Calculated properties

crystal; space group; system; theory; remark; result; experiment
BeHgSi2As4; I-4; -; EV93; -; hole mass (harmonic mean over directions) 0.201 m_e; -
A15 Cr3Si; -; -; mBEEF; -; volume 10.9 Å³/atom; volume 11.81 Å³/atom (diffraction)
Pb5SnS6; P4/mmm; -; r2SCAN+rVV10+SOC; -; formation energy -0.59 eV/atom; -
LiBS2; I-42d; -; DFT (LDA); -; "onset of strong absorption (10 per μm) 4.290 eV; reflectance at 589 nm 20.20 %; refractive index at 589 nm 2.633; extinction coefficient at 589 nm 0.000; refractive index at 193 nm 2.936; extinction coefficient at 193 nm 2.215"; -
Lu2H2ClI3; P3m1; -; rVV10; -; volume 24.0 Å³/atom; -
TaCoMo; P-4m2; m/n superlattice, m = 2, n = 2; PET-OMat-S (machine-learned potential); -; "shear modulus (Hill average) 69.44 GPa; Young's modulus (Hill average) 188.6 GPa; Poisson's ratio (Hill average) 0.358; longitudinal speed of sound in a polycrystal 5.022 km/s; transverse speed of sound in a polycrystal 2.364 km/s; elastic Debye temperature 321.5 K"; -
Rb2MnBr2Cl2; Cmm2; m/n superlattice, m = 2, n = 2; DFT-PBEsol; not the ground state; "density 3.494 g/cm³; mean distance to the nearest neighbour 2.771 Å; lattice constant a 7.260 Å; lattice constant b 16.37 Å; lattice constant c 7.304 Å; mean distance from Br to its nearest neighbour 2.639 Å"; -
MnFePtNi3; Pmmm; m/n superlattice, m = 1, n = 1; PET-OMat-S (machine-learned potential); -; volume 12.3 Å³/atom; -
HfAuIn; F-43m; -; SCAN; -; formation energy -0.71 eV/atom; -
LaSc3As2P2; Cmm2; m/n superlattice, m = 2, n = 2; DFT-r2SCAN; -; mean distance from P to its 6 nearest neighbours 2.781 Å; -
TiIrRh; P2/c; m/n superlattice, m = 2, n = 2; DFT-r2SCAN; -; "density 13.18 g/cm³; mean distance to the nearest neighbour 2.653 Å; lattice constant a 5.387 Å; lattice constant b 7.762 Å; lattice constant c 8.554 Å; β of the conventional cell 104.8 °"; -
Sr2CuBi; Fm-3m; -; PET-MAD-S 1.6+D3(BJ) (machine-learned potential); -; formation energy -0.53 eV/atom; -
InBiSe2; R-3m; -; BLYP; -; "shear modulus (Hill average) 17.11 GPa; Young's modulus (Hill average) 43.04 GPa; elastic constant C11 59.46 GPa; elastic constant C12 16.87 GPa; elastic constant C13 19.39 GPa; elastic constant C33 39.67 GPa"; -
Ta2S; P4/nmm; -; r2SCAN+D3(BJ); -; volume 16.7 Å³/atom; Ta2S (Pbcm): volume 17.35 Å³/atom (diffraction)
SrCaMgPAs; Cmc21; -; rMS-RPBEl; -; calculated band gap 1.41 eV; -
TaMoRhCu5; Cm; m/n superlattice, m = 2, n = 2; DFT-r2SCAN; -; "mean distance from Mo to its 12 nearest neighbours 2.657 Å; mean distance from Ta to its 12 nearest neighbours 2.668 Å"; -
Fe3Ni3C2; P321; m/n superlattice, m = 1, n = 1; DFT (LDA); doubtful; formation energy 0.05 eV/atom; -
Nb6AlSb; F4132; m/n superlattice, m = 2, n = 2; DFT-r2SCAN; -; formation energy -0.29 eV/atom; -
B2AsP; P-4m2; m/n superlattice, m = 2, n = 2; DD-PBE0; -; "onset of strong absorption (10 per μm) 3.962 eV; reflectance at 589 nm 25.98 %; refractive index at 589 nm 3.079; extinction coefficient at 589 nm 0.002; refractive index at 193 nm 5.054; extinction coefficient at 193 nm 3.495"; -
MgTiIrZn; F-43m; -; DFT-r2SCAN; -; "lattice constant a 6.229 Å; density 9.062 g/cm³; mean distance to the nearest neighbour 2.697 Å; mean distance from Ti to its 8 nearest neighbours 2.697 Å"; -
ordered In2Te0.5S0.5; C2/m; m/n superlattice, m = 2, n = 2; PET-MAD-S 1.6 (machine-learned potential); -; formation energy -0.32 eV/atom; -
Pt2Ag; P-3m1; -; DFT-HSE06; -; formation energy -0.03 eV/atom; -
ordered Fe3Si0.5Ge0.5; Pm-3; m/n superlattice, m = 1, n = 1; DFT-HSE06; -; net magnetic moment 2.10 μB/atom; -
CsScCdS3; Cmcm; -; WC; -; calculated band gap 2.00 eV; -
TaNbAu8Ag2; P4/mmm; m/n superlattice, m = 1, n = 1; WC; -; density of states within about 0.4 eV of the Fermi level 0.477 states/eV per atom; -
Y2AuZn; Pmma; -; OFR2; doubtful: it includes the strain energy of another functional's geometry; formation energy -0.63 eV/atom; -
ZrSnS4; C2/m; -; rev-vdW-DF2; -; formation energy -1.04 eV/atom; -
SrNiSnGe2; I4mm; -; WC; -; density of states within about 0.4 eV of the Fermi level 0.373 states/eV per atom; -
Pd4AgAuSn2; P4/mmm; m/n superlattice, m = 1, n = 1; DFT-PBEsol; -; volume 16.4 Å³/atom; -
CrFe2Ru; I-4m2; -; PBEsol+DMFT; -; calculated band gap 0.00 eV; -
cubic BAs; F-43m; -; DFT-PBEsol; -; "hole mass (harmonic mean over directions) 0.233 m_e; median energy of the optical transitions 5.535 eV"; -
L10 TaIr; -; -; TPSS; -; formation energy -0.59 eV/atom; -